Calculated properties

PBE run on double perovskite Ba₂MnMoO₆ finished: theoretical density = 6.259 g/cm³, average distance from each atom to its closest neighbor = 2.163 Å, a-axis lattice constant = 8.211 Å [experimental value: a = 8.168 Å (295 K, neutron powder diffraction)]
SevenNet-0 (machine-learned potential) run on trigonal CGeSiSn (P3m1), P = 12 GPa finished: cell volume per atom = 16.3 A^3/atom
LAK run on hexagonal Br₂MoP₂V (P6̄m2) (remark: doubtful: it includes the strain energy of another functional's geometry) finished: E_f = -0.14 eV/atom
PBEsol run on monoclinic CN₂NbRu₂ (Pm) finished: DOS near EF (about ±0.2 eV) = 0.697 states/eV per atom
PBE run on orthorhombic AlAsGaSb (Pmm2), (001)-plane biaxial strain: -3% finished: a-axis lattice constant = 4.103 Å, lattice parameter b = 4.110 Å, cell length c = 6.138 Å, theoretical density = 4.706 g/cm³, average distance from each atom to its closest neighbor = 2.529 Å, shortest Al–neighbor distance in the first coordination shell = 2.492 Å
revPBE+D3(BJ) run on In2PAs (P-4m2) (remark: without LO-TO splitting) finished: top zone-centre optical mode = 305 cm-1
CHGNet 0.3.0 (machine-learned potential) run on trigonal Ga₂InN₄Sc (P3m1), +1% strain applied along the [0001] axis finished: cell volume per atom = 13.5 A^3/atom
PBEsol run on orthorhombic Si₂TaZr (Pmc2₁) finished: cell volume per atom = 16.1 A^3/atom